First-principles data

MoNiSi (space group F-43m) by MACE-MPA-0 (machine-learned potential) (remark: without LO-TO splitting) → highest Γ-point phonon frequency 242 cm⁻¹
O$_{9}$Pb$_{3}$TiZr$_{2}$ (space group Amm2), external pressure of 6 GPa by r²SCAN → calculated band-gap energy 3.03 eV
GaInO$_{3}$ (space group P6$_{3}$/mmc) by GGA-PBE → Hill shear modulus 72.63 GPa, Young's modulus (Voigt–Reuss–Hill average) 190.3 GPa, elastic constant C$_{11}$ 256.4 GPa, elastic constant C$_{12}$ 133.9 GPa, elastic constant C$_{13}$ 118.4 GPa
Cs$_{2}$LiO$_{4}$V (space group Cmc2$_{1}$), (001)-plane biaxial strain: -2% by GGA-PBEsol → average volume per atom 18.0 Å³/atom; vs observed: unstrained Cs2LiO4V (Cmc21): volume = 19.02 Å³/atom (diffraction)
matlockite-type SrFCl (space group P4/nmm) by LDA → calculated minimum direct energy gap 5.604 eV
ZrSe3 (space group P21/m), -1% uniaxial strain along [010] by PBE+D3(BJ) → density of states within about 0.2 eV of the Fermi energy 0.126 states/eV per atom, strain energy 1.034 meV/atom, uniaxial stress (tension positive) -1.133 GPa
Sn2GeSi (space group Pmm2), +2% biaxial strain in the (001) plane by GGA-PBE → lowest zone-centre optic mode frequency (negative when imaginary) 60.08 cm⁻¹
ordered Ga$_{1.5}$Al$_{0.5}$O$_{3}$ (space group Cm) by GLLB-SC → calculated minimum direct energy gap 4.809 eV; vs observed: Ga1.5Al0.5O3 (alloy, monoclinic beta, C2/m): band gap = 5.15 eV (film, XPS energy loss onset)